## monoclinic AgCu$_2$AsSe$_3$S [Cm]
r2SCAN meta-GGA results
cell volume per atom: 21.9 A^3/atom

## triclinic tungsten thiotetrachloride (WSCl$_4$) [P-1]
r2SCAN+D3(BJ) results
cell volume per atom: 25.7 A^3/atom
measured: volume 26.27 Å³/atom (diffraction)

## GaP [Pa-3]
GGA-PBEsol results
cell volume per atom: 18.4 A^3/atom
measured: GaP (F-43m): volume 20.24 Å³/atom (diffraction)

## rhombohedral Pb$_2$SnCdTe$_4$ [R-3m]
PET-OMAD-S (machine-learned potential) results
cell volume per atom: 31.1 A^3/atom

## rhombohedral Na$_4$BaAs$_2$ [R-3m]
GGA-PBEsol results
cell volume per atom: 26.6 A^3/atom

## Cs2Rh2NiS4 [Cm]
PET-OMat-S (machine-learned potential) results
cell volume per atom: 26.1 A^3/atom

## trigonal ordered Si$_{0.5}$Sn$_{0.5}$ [P-3m1], -1% axial strain in the [11-20] direction
SG4 results
cell volume per atom: 26.5 A^3/atom

## triclinic Cu$_4$Hg$_2$SiGeS$_4$Se$_4$ [P1], biaxially strained by -2.4% in the (010) plane
r2SCAN meta-GGA results
cell volume per atom: 20.6 A^3/atom

## hexagonal strontia (SrO) [P6$_3$/mmc], biaxially strained by +2% in the (11-20) plane
r2SCAN meta-GGA results
cell volume per atom: 17.5 A^3/atom
measured: unstrained SrO (Fm-3m): volume 17.18 Å³/atom (diffraction)

## triclinic C$_{17}$H$_{10}$FN$_3$O$_2$ [P-1], under an applied pressure of 3 GPa
r2SCAN+D3(BJ) results
cell volume per atom: 8.4 A^3/atom
measured: C17H10FN3O2 (P-1) at ambient pressure: volume 10.26 Å³/atom (293 K, diffraction)

## tetragonal silver aluminium selenide (AgAlSe$_2$) [P-4m2], biaxially strained by +1.5% in the (001) plane
PET-MAD-S 1.6 (machine-learned potential) results
cell volume per atom: 24.8 A^3/atom
measured: unstrained AgAlSe2 (I-42d): volume 23.83 Å³/atom (diffraction)

## C5H5ClIAs [No. 11], at 1 GPa
r2SCAN+D3(BJ) results
cell volume per atom: 14.9 A^3/atom